First-principles data

Task: estimate the DFT (r2SCAN) result for ordered CuIn0.5Ga0.5O2 (Pnnm).
Answer: formation energy -1.39 eV/atom

Q: What does r2SCAN+rVV10 give for Na2TeI6 (P-31m) (remark: doubtful)?
A: The electron effective mass is 0.72 m_e.

Task: estimate the rVV10 result for 1T-VS2 (P-3m1) (-1.2% uniaxial strain along [11-20]).
Answer: volume 17.6 Å³/atom

Q: What does DFT (LDA) give for calcium gold boride (CaAuB) (P-6m2) (with the lattice vectors of CaIrB)?
A: The density of states within about 0.2 eV of the Fermi level is 0.586 states/eV per atom.

Task: estimate the hybrid DFT (HSE06) result for the Ca-Ir-Zn compound Ca2IrZn6 (P-3m1) (remark: doubtful).
Answer: density of states within about 0.2 eV of the Fermi level 0.281 states/eV per atom

Task: estimate the rigid-ion Morse (force field) result for TiSiO4 (Cmmm).
Answer: shear modulus (Hill average) 128.8 GPa, Young's modulus (Hill average) 332.9 GPa, Poisson's ratio (Hill average) 0.293, longitudinal speed of sound in a polycrystal 10.31 km/s, transverse speed of sound in a polycrystal 5.581 km/s and elastic Debye temperature 879.6 K

Task: estimate the DFT-PBEsol result for the Sc-Ti-Co compound Sc2TiCo3 (P2/m).
Answer: density of states within about 0.4 eV of the Fermi level 0.667 states/eV per atom, spin polarisation near the Fermi level 13.53 % and largest spin moment on one atom 0.539 μB

Task: estimate the DFT (LDA) result for Sc3IrGa5 (P-62m).
Answer: density of states within about 0.2 eV of the Fermi level 0.361 states/eV per atom

Q: What does hybrid DFT (HSE06) give for the V-Cu compound V5Cu (Cmmm) (remark: without LO-TO splitting)?
A: The highest zone-center phonon is 282 cm-1.

Task: estimate the DFT (r2SCAN) result for lanthanum nickel silicide (LaNiSi2) (R3m) (with the lattice vectors of SrNiSi2).
Answer: resistivity from phonons at 300 K (in the basal plane) 32.42 μΩ cm, resistivity from phonons at 300 K (along c) 47.29 μΩ cm, electron-phonon coupling constant λ 0.413 and electrons' mean free path at 300 K 5.293 nm

Q: What does hybrid DFT (HSE06) give for the Mn-Ga compound MnGa (Pm-3m)?
A: The calculated band gap is 0.00 eV.

Task: estimate the GW (G₀W₀@r2SCAN) result for KAu2PSe4 (I222).
Answer: calculated smallest direct gap 2.503 eV

Task: estimate the MACE-MPA-0+D3(BJ) (machine-learned potential) result for beta-GaS (P6_3/mmc).
Answer: volume 21.4 Å³/atom
Experimentally, it has a volume of 21.57 Å³/atom (diffraction).

Task: estimate the DFT-PBEsol result for Y2CS (P6_3/mmc).
Answer: density 4.955 g/cm³, mean distance to the nearest neighbour 2.581 Å, lattice constant a 3.668 Å, lattice constant c 12.76 Å and mean distance from the Y site to its 3 nearest neighbours 2.503 Å

Q: What does rVV10 give for NbSe2Cl2 (C2/m)?
A: The lowest optical phonon at the zone centre (negative if imaginary) is 70.18 cm⁻¹.

Task: estimate the SevenNet-l3i5+D3(BJ) (machine-learned potential) result for Bi4As2Se3 (P-3m1).
Answer: shear modulus (Hill average) 21.76 GPa, Young's modulus (Hill average) 57.17 GPa, elastic constant C11 84.84 GPa, elastic constant C12 34.15 GPa, elastic constant C13 40.50 GPa and elastic constant C33 63.47 GPa

Task: estimate the DFT (LDA) result for cesium scandium sulfide (CsScS2) (P6_3/mmc) (P = 3 GPa).
Answer: calculated smallest direct gap 2.239 eV

Task: estimate the r2SCAN+rVV10 result for the Ni-Cu compound NiCu4 (I4/m).
Answer: volume 11.0 Å³/atom

Q: What does hybrid DFT (HSE06) give for barium silver silicide (BaAg2Si2) (I4/mmm) (biaxially strained by +1% in the (110) plane)?
A: The calculated band gap is 0.00 eV.

Task: estimate the DFT (LDA) result for lead platinum tungsten oxide (PbPtWO6) (P312).
Answer: volume 13.6 Å³/atom

Task: estimate the DFT (r2SCAN) result for NaLi3H4Se4 (C2).
Answer: volume 19.7 Å³/atom

Q: What does DFT-PBEsol give for Ti3RuCN3 (R3m)?
A: The volume is 9.7 Å³/atom.

Q: What does DFT-PBEsol give for CaIr2SiGe (I4mm)?
A: The resistivity at 300 K is 13.7 μΩ cm.

Q: What does hybrid DFT (HSE06) give for the Zn-Ag compound Zn3Ag (Cmmm) (with the lattice vectors of Cd3Ag)?
A: The density of states within about 0.2 eV of the Fermi level is 0.299 states/eV per atom and the mean Fermi velocity is 11.57 10⁵ m/s.

Task: estimate the hybrid DFT (HSE06) result for sodium aluminum selenide (NaAlSe2) (C2/c) (biaxially strained by -0.8% in the (001) plane) (remark: without LO-TO splitting).
Answer: highest zone-center phonon 428 cm-1

Task: estimate the vdW-DF3-opt1 result for the Au-Zn-Cu compound Au6ZnCu2 (P-1).
Answer: density of states within about 0.4 eV of the Fermi level 0.291 states/eV per atom

Q: What does DFT (LDA) give for SrZn2GeP (I4mm)?
A: The formation energy is -0.45 eV/atom.

Q: What does DFT (r2SCAN) give for B2 CoFe (Pm-3m) (biaxially strained by -1% in the (111) plane)?
A: The lowest optical phonon at the zone centre (negative if imaginary) is 277.8 cm⁻¹.

Task: estimate the DFT-PBEsol result for Na2LiH3I2ClBr3 (P1) (remark: doubtful).
Answer: hole mass (harmonic mean over directions) 0.672 m_e

Task: estimate the RPA@r2SCAN result for ordered Sc0.25Al0.5Ga0.25N (Pmm2).
Answer: formation energy -1.31 eV/atom

Q: What does DFT (r2SCAN) give for the Ni-Pt-Au compound NiPt2Au9 (C2/m)?
A: The longitudinal speed of sound in a polycrystal is 3.366 km/s, the transverse speed of sound in a polycrystal is 1.217 km/s and the elastic Debye temperature is 161.4 K.

Task: estimate the DFT-PBEsol result for the Co-Pt-Ir-Al compound Co2Pt2IrAl (P4mm).
Answer: bulk modulus 242 GPa